HSE gives CCrNTi (Cm, monoclinic) ((001) biaxial strain, ε = +2.4%) a largest atomic spin magnetic moment of 2.590 μ_B.
GGA-PBE gives LuNiZn (Pnma, orthorhombic) a largest atomic spin magnetic moment of 0.000 μ_B.
DFT-LDA gives HfNbTi2O8 (P-4m2) a largest atomic spin magnetic moment of 0.267 μ_B.
LAK gives MnSe (manganese(II) selenide) (R-3m, rhombohedral) (at a pressure of 6 GPa) a largest atomic spin magnetic moment of 4.305 μ_B.
HSE predicts that CuCrHfSe4 (P2/m) (+2% uniaxial strain along [001], other dimensions held) has a largest atomic spin magnetic moment of 3.122 μ_B.
r²SCAN gives brownmillerite (tetracalcium aluminoferrite) a largest atomic spin magnetic moment of 4.000 μ_B.
r²SCAN gives F7K3Mn (P4/mbm, tetragonal) a largest atomic spin magnetic moment of 2.810 μ_B.
r2SCAN+rVV10 gives a 2D form of S3SeV2 a largest atomic spin magnetic moment of 1.080 μ_B.
r²SCAN gives MnInFeO4 (Imma) a largest atomic spin magnetic moment of 4.410 μ_B.
GGA-PBEsol gives La2O6RuSc (P4/mmm, tetragonal) (at a pressure of 6 GPa) (remark: doubtful) a largest atomic spin magnetic moment of 0.411 μ_B.
mBJ predicts that BiFeO6PbTi (Imm2, orthorhombic) has a largest atomic spin magnetic moment of 4.050 μ_B.
GGA-PBEsol predicts that Cu2O6SiSn (R3, rhombohedral) has a largest atomic spin magnetic moment of 0.655 μ_B.
r²SCAN gives Co3F12MnRb2 (R-3m, rhombohedral) a largest atomic spin magnetic moment of 3.300 μ_B.
PBE+U gives BaGd2O5Pt (P4/mbm, tetragonal) a largest atomic spin magnetic moment of 6.840 μ_B.
PBE+U gives CdO8V4 (C2/m, monoclinic) a largest atomic spin magnetic moment of 1.870 μ_B.
GGA-PBE gives CCr3P (Cmcm, orthorhombic) a largest atomic spin magnetic moment of 1.110 μ_B.
PBE+U gives CaTi2CrO7 (P21/m) a largest atomic spin magnetic moment of 2.160 μ_B.
GGA-PBE predicts that CdO6ReSr2 (Fm-3m, cubic) has a largest atomic spin magnetic moment of 0.748 μ_B.
SCAN predicts that AlBi2FeO6 (R3, rhombohedral) (remark: not the ground state) has a largest atomic spin magnetic moment of 4.104 μ_B.
HSE gives O9RuSr3TiZr (P3m1, trigonal) (-2.4% [0001] uniaxial strain) (remark: doubtful: the cells may be in different spin or electronic states, so their differences needn't come from the stated change) a largest atomic spin magnetic moment of 1.152 μ_B.
In experiments on unstrained CuCrS2 (R3m), the ordered moment is 2.37 μB (for Cr, by neutron diffraction). GGA-PBEsol predicts that CuCrS2 (copper chromium disulfide) (R3m, rhombohedral) ((0001) biaxial strain, ε = +3%) has a largest atomic spin magnetic moment of 2.654 μ_B and a strain energy of 12.87 meV atom⁻¹.
GGA-PBEsol gives HfTiV2O8 (Cm) a largest atomic spin magnetic moment of 0.651 μ_B.
GGA-PBE predicts that GdH3O3 (P63/m) (+1% biaxial strain in the (0001) plane) has a largest atomic spin magnetic moment of 6.793 μ_B, a strain energy of 0.282 meV atom⁻¹ and a mean in-plane normal stress in the tension-positive convention of 0.931 GPa.
r²SCAN gives F12KNa3Ni4 (Pm, monoclinic) a largest atomic spin magnetic moment of 1.730 μ_B.
PBE+U predicts that F4KNaNi (I4mm, tetragonal) ((001) biaxial strain, ε = +1.2%) has a largest atomic spin magnetic moment of 1.849 μ_B.
When unstrained BaMoP2O8 (monoclinic yavapaiite-type, C2/m) is measured, the ordered moment is 1.42 μB (for Mo, 1.5 K, neutron powder diffraction). PBEsol+U predicts that BaMoP2O8 (C2/m) (+2% uniaxial strain along [001]) has a largest atomic spin magnetic moment of 1.543 μ_B.
GGA-PBEsol gives Cu2NiSe3 (P-6m2, hexagonal) (remark: doubtful: the smearing may have much effect on the result) a largest atomic spin magnetic moment of 0.002 μ_B.
r²SCAN gives CuKNiO2 (Cmcm, orthorhombic) a largest atomic spin magnetic moment of 1.100 μ_B.
Experimentally, CsVBr3 (CsNiCl3 type, P63/mmc) has an ordered moment of 1.8 μB (for V, extrapolated to 0 K, neutron diffraction). PBE0 predicts that CsVBr3 (P63/mmc) (spins ferromagnetic) has a largest atomic spin magnetic moment of 2.659 μ_B.
WC predicts that Cd4MnS5 (R3m) (-3% biaxial strain in the (0001) plane, other dimensions held) has a largest atomic spin magnetic moment of 4.541 μ_B, a strain energy of 20.17 meV atom⁻¹ and a mean in-plane normal stress in the tension-positive convention of -4.693 GPa.
PBE+U gives K3MnO7Sn2 (C2/c, monoclinic) a largest atomic spin magnetic moment of 3.790 μ_B.
When unstrained CrO2Pd (delafossite, R-3m) is measured, the ordered moment is 2.2 μB (single crystal, for Cr, 2 K, single-crystal neutron diffraction). GGA-PBE predicts that CrO2Pd (C2/m, monoclinic) (+1.5% [010] uniaxial strain) has a largest atomic spin magnetic moment of 2.639 μ_B, a strain energy of 1.575 meV atom⁻¹ and a uniaxial stress (+ tensile, − compressive) of 3.143 GPa.